Calculated properties

Nd3MnBi5 in P63/mcm; DFT-PBEsol; average volume per atom 28 Å³ per atom; vs expt.: volume = 28.09 Å³/atom (193 K, diffraction)
AuPt8 in No. 164; r²SCAN+rVV10; average volume per atom 15 Å³ per atom